First-principles data

According to rev-vdW-DF2, TaNb (space group Fd-3m) has an atomic volume of 18.0 Å3/atom.
According to PBEsol, ScNbO4 (space group C2/c) has a calculated band gap of 3.26 eV. Experiment gives ScNbO4 (monoclinic wolframite-type, P2/c) a band gap of 4.8 eV (powder, UV-vis diffuse reflectance).